Computed values

rhombohedral KPd$_{2}$O$_{3}$ in R$\bar{3}$m, rhombohedral, +0.5% biaxial strain in the (0001) plane by DFT-PBE → cell length a 6.260 angstrom, c 18.49 angstrom, density ρ 4.762 g/cm³, average nearest-neighbor distance 2.165 angstrom, distance from potassium to the closest atom in its first coordination shell 2.698 angstrom, distance from K to its farthest first-shell neighbor 2.827 angstrom [lab value: unstrained KPd2O3 (R-3m): a = 6.073, c = 18.777 Å (293 K, diffraction)]
rhombohedral ordered Si$_{1.5}$Ge$_{1.5}$N$_{4}$ in R3, rhombohedral by PBE0 → calculated E$_{g}$ 5.4 eV
monoclinic Pb$_{2}$MoO$_{5}$ (lead oxymolybdate) in C2/m, monoclinic, +2% uniaxial strain along [010], other dimensions held by DFT-PBE (remark: doubtful) → CBM effective mass 1.12 m₀
Li2TaVO6 in R-3 by MACE-MPA-0+D3(BJ) (machine-learned potential) → lowest zone-center optical phonon frequency (negative if imaginary) -120.1 1/cm
orthorhombic Pb$_{2}$TiSnO$_{6}$ in Pmm2, orthorhombic, +2.4% biaxial strain in the (001) plane by DFT (LDA) → calculated E$_{g}$ 1.8 eV
rhombohedral TaVWC$_{2}$ in R3m, rhombohedral by DFT-PBEsol → electronic DOS in a window of about ±0.2 eV centered on the Fermi energy 0.603 states/eV per atom, directionally averaged bare plasma frequency 5.576 eV, in-plane Drude plasma frequency 5.068 eV, free-carrier plasma energy in the c direction 6.474 eV, mean ρ$_{0}$ × λ over crystal directions 7.913 10⁻¹⁶ Ω m², resistivity–mean free path product in the basal plane 8.938 10⁻¹⁶ Ω m²
TiAlO3 in #161 by DFT-PBEsol → electronic DOS in a window of about ±0.2 eV centered on the Fermi energy 0.498 states/eV per atom, spin polarization near the Fermi level 99.54 %, highest spin magnetic moment among all atomic sites 0.679 Bohr magnetons
paraelectric LiNbO3 in R-3c, +3% biaxial strain in the (0001) plane by rev-vdW-DF2 → calculated smallest valence-to-conduction band gap at the same k-point 2.426 eV [lab value: unstrained LiNbO3 (R3c): smallest direct gap 4.3 eV (single crystal, 298 K, direct transition)]
CoNiO2 in R-3m, +1.5% uniaxial strain along [0001] by DFT (LDA) → electronic DOS in a window of about ±0.2 eV centered on the Fermi energy 0.605 states/eV per atom, ⟨v$_{F}$⟩ 1.553 10⁵ m/s, spin polarization near the Fermi level -87.94 %, highest spin magnetic moment among all atomic sites 2.216 Bohr magnetons
tetragonal Li$_{3}$AgO$_{3}$ in P4$_{2}$/mnm, tetragonal by SevenNet-0 (machine-learned potential) → elastic stiffness c44 27.58 GPa, Hill-averaged Poisson ratio 0.297, polycrystalline longitudinal sound velocity 5.324 km s⁻¹, speed of sound (shear waves, polycrystal) 2.861 km s⁻¹, Debye temperature from elastic constants 426.4 K
monoclinic Sn$_{3}$GeSi$_{2}$N$_{8}$ in Pm, monoclinic, +0.5% biaxial strain in the (100) plane by DFT-PBE → calculated smallest valence-to-conduction band gap at the same k-point 1.022 eV
rutile-type ruthenia, at 6 GPa by DFT-PBEsol → volume per atom 10 Å3/atom [lab value: RuO2 (P42/mnm) at ambient pressure: volume 10.45 Å³/atom (diffraction)]
tetragonal MoAs (molybdenum monoarsenide) in I4$_{1}$md, tetragonal, +1% biaxial strain in the (001) plane by revPBE → electronic DOS in a window of about ±0.2 eV centered on the Fermi energy 0.746 states/eV per atom, ⟨v$_{F}$⟩ 3.310 10⁵ m/s, strain energy per atom 3.000 meV atom⁻¹, mean in-plane stress σ$_{∥}$ (positive = tensile) 2.876 GPa
zinc-blende gallium monoarsenide in F$\bar{4}$3m, cubic by PET-MAD-S 1.6 (machine-learned potential) → volume per atom 23 Å3/atom [lab value: volume 22.59 Å³/atom (diffraction)]
orthorhombic Ta$_{2}$O$_{5}$ (ditantalum pentoxide) in Cmmm, orthorhombic, -0.8% uniaxial strain along [100] by GLLB-SC → reciprocal of the direction-averaged inverse hole effective mass 2.367 m₀
tetragonal barium metatitanate by DFT-PBE → calculated E$_{g}$ 1.8 eV [lab value: band gap 3.26 eV (tetragonal, 298 K)]
monoclinic Al$_{6}$AsSb$_{5}$ in Cm, monoclinic by DFT (r2SCAN) → average of the 4 shortest interatomic distances from the Al site 2.642 angstrom
rhombohedral Pb$_{3}$Si$_{3}$N$_{8}$ in R3, rhombohedral by SevenNet-l3i5 (machine-learned potential) → Voigt–Reuss–Hill shear modulus 38.08 GPa, E$_{Hill}$ 105.0 GPa, elastic stiffness c11 187.3 GPa, elastic stiffness c12 101.0 GPa, elastic stiffness c13 128.5 GPa, elastic stiffness c33 213.5 GPa
Bi2SSeTe in #160 by PBE+D3(BJ) → CBM effective mass 0.14 m₀
Sc4In3N7 in R3m by DFT-PBEsol (remark: doubtful: it includes the strain energy of another functional's geometry) → total energy minus that of the R$\bar{3}$m configuration in which 14% of pairs are unlike 9.401 meV atom⁻¹
tetragonal Ba$_{3}$HfSn$_{2}$O$_{9}$ in P4/mmm, tetragonal, -3% biaxial strain in the (001) plane by HSE06@PBE → calculated smallest valence-to-conduction band gap at the same k-point 3.794 eV
trigonal Hf$_{3}$Ta$_{3}$C$_{4}$Ge$_{2}$ in P3m1, trigonal by DFT (LDA) → volume per atom 17 Å3/atom
cubic TiPtSi in F$\bar{4}$3m, cubic by DFT-PBE → Voigt–Reuss–Hill shear modulus 67.73 GPa, E$_{Hill}$ 178.7 GPa, elastic stiffness c11 224.7 GPa, elastic stiffness c12 135.2 GPa, elastic stiffness c44 89.41 GPa
rhombohedral ordered Ge$_{0.6}$Si$_{0.4}$ in R$\bar{3}$m, rhombohedral, -2.4% biaxial strain in the (0001) plane by PET-OMAD-S (machine-learned potential) → volume per atom 21 Å3/atom
tetragonal LuTaO$_{4}$ (lutetium orthotantalate) in P$\bar{4}$m2, tetragonal by DFT-PBE (remark: doubtful) → CBM effective mass 0.71 m₀
orthorhombic Y$_{2}$ScInN$_{4}$ in Cmme, orthorhombic by PET-OMat-S+D3(BJ) (machine-learned potential) → volume per atom 13 Å3/atom
trigonal VSiC$_{2}$ in P3m1, trigonal by DFT (LDA) → electronic DOS in a window of about ±0.2 eV centered on the Fermi energy 0.435 states/eV per atom
tetragonal MgMnSe$_{2}$ in P$\bar{4}$m2, tetragonal by DFT (LDA) → volume per atom 24 Å3/atom
orthorhombic Si$_{2}$CGe in Pmn2$_{1}$, orthorhombic, +2.4% shear strain between [001] and [010] by DFT-PBEsol → electronic DOS in a window of about ±0.2 eV centered on the Fermi energy 0.135 states/eV per atom, strain energy per atom 2.923 meV atom⁻¹, shear component of the stress tensor 2.616 GPa
orthorhombic MgCdSSe in Pmm2, orthorhombic, -3% biaxial strain in the (001) plane by PET-OMAD-S (machine-learned potential) → strain energy per atom 6.572 meV atom⁻¹, mean in-plane stress σ$_{∥}$ (positive = tensile) -1.443 GPa
rhombohedral yttrium oxide fluoride in R$\bar{3}$m, rhombohedral by DFT-PBEsol → density ρ 5.322 g/cm³, average nearest-neighbor distance 2.304 angstrom, cell length a 3.774 angstrom, c 18.81 angstrom, average of the 8 shortest interatomic distances from the Y site 2.333 angstrom [lab value: density 5.23 g/cm³ (rhombohedral, powder, X-ray density, X-ray diffraction), a = 3.798, c = 18.886 Å (powder X-ray diffraction)]
tetragonal ordered MgS$_{0.8}$Te$_{0.2}$ in I$\bar{4}$m2, tetragonal by PET-OMat-S (machine-learned potential) → volume per atom 25 Å3/atom